Calculated properties

Calculations on N substituting for O in Sr2VReO6 (space group Fm-3m) (16.7% N) with PBE yield a DOS near EF (about ±0.4 eV) of 0.374 states/eV per atom.
Calculations on the (11-20) surface of Co3ZnSi5 (space group P3m1) (3.8 Å film) with PBE yield a vacuum work function of 4.69 eV.
Calculations on rhombohedral FeNiSi4 (space group R-3m) with PBEsol yield a DOS near EF (about ±0.2 eV) of 0.429 states/eV per atom.
With PBE+D3(BJ), we obtain for rhombohedral Sb2Se3 (space group R-3m) an atomic volume of 26.1 Å3/atom. Experimentally, Sb2Se3 (Pnma) has a volume of 27.09 Å³/atom (diffraction).